titanium vanadium oxide TiVO$_{4}$ (I$\bar{4}$m2) / MACE-MPA-0 (machine-learned potential) (remark: without LO-TO splitting) / ω$_{max}$(Γ): 463 cm-1
rock-salt VN (Fm-3m) / SevenNet-0 (machine-learned potential) (remark: without LO-TO splitting) / ω$_{max}$(Γ): 272 cm-1
titanium platinum silicide TiPtSi$_{2}$ (Pmn2$_{1}$) / PET-OMAD-S (machine-learned potential) (remark: without LO-TO splitting) / ω$_{max}$(Γ): 383 cm-1
cubic SrTiO3 (Pm-3m) / PBEsol (remark: without LO-TO splitting) / ω$_{max}$(Γ): 533 cm-1; vs measured: highest zone-centre phonon 544 cm⁻¹ (cubic perovskite, single crystal, 300 K, infrared ellipsometry)
rutile (TiO$_{2}$), -0.5% biaxial strain in the (001) plane / AM05 (remark: without LO-TO splitting) / ω$_{max}$(Γ): 798 cm-1; vs measured: unstrained TiO2 (rutile, P42/mnm): highest zone-centre phonon 826 cm⁻¹ (single crystal, B2g mode)
PbV3Ge4 (Amm2) / SevenNet-0 (machine-learned potential) (remark: doubtful: it relaxed to a cell whose proportions differ from the given one's by over 8%; without LO-TO splitting) / ω$_{max}$(Γ): 288 cm-1
Pb$_{2}$SeTe (P4/mmm), +1.5% uniaxial strain along [110] / PET-OMAD-S (machine-learned potential) (remark: without LO-TO splitting) / ω$_{max}$(Γ): 83 cm-1
cubic BAs (F$\bar{4}$3m) / PBEsol (remark: without LO-TO splitting) / ω$_{max}$(Γ): 690 cm-1; vs measured: highest zone-centre phonon 698 cm⁻¹ (zinc blende, single crystal, 294 K, Raman spectroscopy)
rhombohedral CsNaCl2 (R-3m, rhombohedral), ε_biax = +3% in the (0001) plane / PBE (remark: without LO-TO splitting) / ω$_{max}$(Γ): 147 cm-1
HfSSe, 2D slab, +1% biaxial strain in its plane / PBEsol (remark: without LO-TO splitting) / ω$_{max}$(Γ): 303 cm-1
barium fluoride BaF$_{2}$ (Fm$\bar{3}$m), on the lattice of SrF2 / PBE (remark: doubtful; without LO-TO splitting) / ω$_{max}$(Γ): 328 cm-1; vs measured: unstrained BaF2 (fluorite, Fm-3m): highest zone-centre phonon 240.9 cm⁻¹ (single crystal, 300 K, Raman spectroscopy)
bismuth iron aluminum oxide Bi$_{2}$FeAlO$_{6}$ (R3) / MACE-MPA-0 (machine-learned potential) (remark: without LO-TO splitting) / ω$_{max}$(Γ): 616 cm-1